| Formula | Symmetry | System | Functional | Remark | Average volume per atom [Å³/atom] | observed |
|---|---|---|---|---|---|---|
| In3Se4 | R-3m | - | rev-vdW-DF2 | - | 26 | - |
| GeSi5 | P-3m1, #164 | ε_[0001] = -1%, uniaxial | GFN1-xTB (tight binding) | - | 22 | - |
| Y3Co7Ir2 | R-3m, #166 | - | DFT-HSE06 | doubtful | 16 | - |
| ordered In0.5Al1.5NAs | Cm, #8 | at a pressure of 3 GPa | MACE-MPA-0 (machine-learned potential) | doubtful: it relaxed to a cell whose proportions differ from the given one's by over 8% | 17 | - |
| Ta2NbW8 | C2/m, #12 | at a pressure of 6 GPa | PET-OMat-S (machine-learned potential) | - | 16 | - |
| Ti2InN | P63/mmc, #194 | ε_[1-100] = -1.6%, uniaxial | PET-OMAD-S (machine-learned potential) | - | 14 | - |
| Ti3Sb4 | I4/mmm, #139 | - | PET-OMAD-S (machine-learned potential) | - | 20 | - |
| ScKSnS4 | Imma, #74 | - | HISS | - | 25 | - |
| W2Co3Ni3 | R32 | - | MACE-MPA-0 (machine-learned potential) | - | 12 | - |
| Ti2GaN | R-3m, #166 | - | optB88-vdW | - | 13 | - |
| ScInS2 | R3m, #160 | at a pressure of 1 GPa | DFT-r2SCAN | - | 22 | - |
| TiAg2Al | Fm-3m, #225 | - | PET-OMat-S (machine-learned potential) | - | 17 | - |
| Y2TeS | P63/mmc | - | DFT-HSE06 | - | 25 | - |
| LaCu4Sn2 | I4/mcm, #140 | - | DFT-HSE06 | - | 18 | - |
| TiS2 (titanium disulphide) | C2/m, #12 | - | GFN1-xTB (tight binding) | - | 21 | TiS2 (P-3m1): volume 18.96 Å³/atom (diffraction) |
| Mn3STe2 | P3m1, #156 | - | MACE-MPA-0 (machine-learned potential) | - | 30 | - |